Computed values

trigonal Eu<sub>2</sub>MgH<sub>6</sub> (space group P-3m1, #164) by DFT (r2SCAN) (remark: has imaginary modes; without LO-TO splitting) => highest zone-center phonon frequency 1324 cm-1
monoclinic Ni(SeO<sub>3</sub>)<sub>2</sub> (space group P2<sub>1</sub>/c, #14) by r2SCAN+U (remark: without LO-TO splitting) => highest zone-center phonon frequency 810 cm-1
orthorhombic AlMoO<sub>4</sub> (space group Cmmm, #65) by r2SCAN+U (remark: without LO-TO splitting) => highest zone-center phonon frequency 851 cm-1
orthorhombic SrB<sub>2</sub>O<sub>4</sub> (space group Pbcn, #60) by DFT (r2SCAN) (remark: without LO-TO splitting) => highest zone-center phonon frequency 1587 cm-1
monoclinic Sr<sub>7</sub>W<sub>4</sub>O<sub>19</sub> (space group C2/m, #12) by DFT (r2SCAN) (remark: has imaginary modes; without LO-TO splitting) => highest zone-center phonon frequency 887 cm-1
orthorhombic Ba<sub>4</sub>InIrO<sub>8</sub> (space group Cmmm, #65) by DFT (r2SCAN) (remark: without LO-TO splitting) => highest zone-center phonon frequency 715 cm-1
monoclinic K<sub>2</sub>Cu<sub>2</sub>ThS<sub>4</sub> (space group C2/m, #12) by DFT (r2SCAN) (remark: without LO-TO splitting) => highest zone-center phonon frequency 310 cm-1
tetragonal Sc<sub>3</sub>GeN (space group P4/mbm, #127) by DFT (r2SCAN) (remark: without LO-TO splitting) => highest zone-center phonon frequency 504 cm-1
tetragonal BaCa<sub>3</sub>Se<sub>4</sub> (space group P4/mmm, #123) by r2SCAN+rVV10 (remark: without LO-TO splitting) => highest zone-center phonon frequency 233 cm-1
monoclinic Sr<sub>2</sub>P<sub>6</sub>O<sub>17</sub> (space group P2<sub>1</sub>, #4) by DFT (r2SCAN) (remark: without LO-TO splitting) => highest zone-center phonon frequency 1340 cm-1
rhombohedral MgZr(BO<sub>3</sub>)<sub>2</sub> (space group R-3, #148) by DFT (r2SCAN) (remark: without LO-TO splitting) => highest zone-center phonon frequency 1236 cm-1
orthorhombic BaZn(CN<sub>2</sub>)<sub>2</sub> (space group Pbca, #61) by DFT (r2SCAN) (remark: without LO-TO splitting) => highest zone-center phonon frequency 2120 cm-1
cubic Tl<sub>3</sub>VSe<sub>4</sub> (space group I-43m, #217) by r2SCAN+rVV10 (remark: without LO-TO splitting) => highest zone-center phonon frequency 376 cm-1; vs experiment: highest zone-centre phonon 365.9 cm⁻¹ (300 K, Raman)
monoclinic TeSO<sub>4</sub> (space group C2/c, #15) by r2SCAN+rVV10 (remark: has imaginary modes; without LO-TO splitting) => highest zone-center phonon frequency 1286 cm-1
orthorhombic CsB<sub>3</sub>H<sub>8</sub> (space group Cmcm, #63) by DFT (r2SCAN) (remark: without LO-TO splitting) => highest zone-center phonon frequency 2555 cm-1
orthorhombic BaAlSi<sub>4</sub>O<sub>3</sub>N<sub>5</sub> (space group Cmc2<sub>1</sub>, #36) by DFT (r2SCAN) (remark: without LO-TO splitting) => highest zone-center phonon frequency 1168 cm-1